First-principles data

We ran DFT-LDA on a Si substitutional on B (site 1 of 4) in AlGaB<sub>4</sub>N<sub>6</sub> (Pm, #6) (1-in-8 replacement) (remark: doubtful) and found that its total spin moment m<sub>s</sub> of the cell is 0.362 μB and its max. atomic spin moment m<sub>s</sub> is 0.028 μB.
In the lab, undoped SiO2 (P42/mnm) shows an optical gap of 8.75 eV (single crystal, 290 K, optical absorption threshold). We ran HSE03 on a Hf substitutional on Si in rutile-type silicon dioxide (1-in-8 replacement) and found that its calculated max. energy gap near E<sub>F</sub> is 5.576 eV and its calculated energy gap between occupied and unoccupied states is 5.576 eV.
We ran DFT (PBEsol) on ordered Sc<sub>0.75</sub>In<sub>0.25</sub>N (C2/m, #12) and found that its mean separation ⟨d⟩ between indium and its 6 closest neighbors is 2.295 Å.
We ran PBE+D3(BJ) on a 2D form of TiZrNTe<sub>2</sub> (R3m, #160) (3 ML) (remark: doubtful) and found that its electron work function is 4.37 eV.
When the Cu<sub>2</sub>NiSn (010) surface (P2<sub>1</sub>/m, #11) (4.3 Å thin film) is calculated with DFT (PBEsol), the average DOS within approximately ±0.2 eV of the Fermi level is 0.629 states/eV per atom.
When a neutral Se monovacancy in NaGaSe<sub>2</sub> (I4/mcm, #140) (32-atom host supercell, chemical potentials taken from the elemental phases) is calculated with DFT (PBEsol), the formation energy is 2.43 eV.
When the LaCo<sub>2</sub>Ge (11-20) surface (R-3m, #166) (8.1 Å thin film) is calculated with DFT-LDA, the average DOS within approximately ±0.2 eV of the Fermi level is 1.053 states/eV per atom.
We ran r2SCAN+D3(BJ) on a 2D form of Sn<sub>2</sub>Ge<sub>2</sub>Te<sub>5</sub>Se<sub>3</sub> (remark: doubtful) and found that its electron work function is 5.29 eV.
When TiMo<sub>2</sub>Co<sub>2</sub>Si<sub>3</sub> (Cmcm, #63) is calculated with DFT (PBEsol) (remark: doubtful: it includes the strain energy of another functional's geometry), the formation enthalpy is -0.63 eV per atom.
When a neutral Zn vacancy (site 1 of 2) in CdHgZn2S4 (P3m1) (under +2.4% of biaxial strain in the (0001) plane, 32-atom cell, from the pure elements) is calculated with MACE-MPA-0 (machine-learned potential), the formation energy is 3.04 eV.
When Si4GeC3 (P-43m) is calculated with DFT (PBEsol) (remark: doubtful), the average DOS within approximately ±0.4 eV of the Fermi level is 0.119 states/eV per atom.
When the ordered Ge<sub>0.5</sub>Sn<sub>0.5</sub>O<sub>2</sub> (100) surface (Cmmm, #65) (9.8 Å thin film) is calculated with HSE06@PBE, the ionization potential (IP) is 9.11 eV.
When the Ge3SSeTe(11-20) surface (P3m1) (film 9.9 angstroms in thickness) is calculated with HSE06 hybrid DFT, the ionization potential (IP) is 4.89 eV.
When TiZr3SSe7 (P3m1) is calculated with PBE+D3(BJ), the average DOS within approximately ±0.4 eV of the Fermi level is 0.201 states/eV per atom.
When ordered Sn<sub>0.5</sub>Ge<sub>0.5</sub>Se (R3m, #160) is calculated with SevenNet-l3i5 (machine-learned potential), the volume per atom is 26.0 A^3/atom.
When the Al<sub>2</sub>BAs<sub>3</sub> (11-20) surface (P3m1, #156) (9.5 Å thin film) is calculated with DFT (PBEsol), the surface formation energy is 0.60 J m⁻².
We ran r2SCAN+rVV10 on a neutral Sn antisite on the Ru site in Ru<sub>2</sub>FeSn (Fm-3m, #225) (calculated in a cell of 32 atoms) and found that its average DOS within approximately ±0.4 eV of the Fermi level is 0.322 states/eV per atom, its degree of spin polarisation around E<sub>F</sub> is 14.06 %, its total spin moment m<sub>s</sub> of the cell is 34.86 μB and its max. atomic spin moment m<sub>s</sub> is 3.322 μB.
We ran MS2 on a sheet of Ga4TeSeS2 (Cm) (2 layers) and found that its hole conductivity effective mass (directional harmonic mean) is 0.213 m₀.
We ran DFT (PBEsol) on the GaNO<sub>4</sub> (100) surface (I-4, #82) (6.8 Å thin film) and found that its avg. NN distance r<sub>NN</sub> is 1.426 Å, its slab thickness between the outermost nuclei is 8.785 Å and its smallest interatomic separation is 1.205 Å.
We ran rev-vdW-DF2 on a 2D form of boron monoarsenide (P6<sub>3</sub>/mmc, #194) (3 ML) and found that its electron affinity χ is 5.05 eV.
We ran r2SCAN+D3(BJ)-ATM on the Li<sub>2</sub>VAlO<sub>4</sub> (100) surface (Pmmn, #59) (6.1 Å thin film) (remark: doubtful: it includes the strain energy of another functional's geometry) and found that its surface formation energy is 0.91 J m⁻².
We ran DFT (PBEsol) on the (11-20) surface of LiCoOSe (R3m) (4.7 Å film) (remark: doubtful: the gap is so narrow that the bands may be crossed or inverted) and found that its calculated band-gap energy is 0.04 eV.
When ordered Hf<sub>0.5</sub>Zr<sub>0.5</sub>O<sub>2</sub> (Pmmn, #59) is calculated with r2SCAN+D3(BJ), the volume per atom is 11.1 A^3/atom.
When a N substitutional on O (site 3 of 3) in ordered Cd<sub>0.2</sub>Mg<sub>0.8</sub>O (I-4m2, #119) (20% N-doped) is calculated with PBEsol+D3(BJ), the total spin moment m<sub>s</sub> of the cell is 1 μB and the max. atomic spin moment m<sub>s</sub> is 0.775 μB.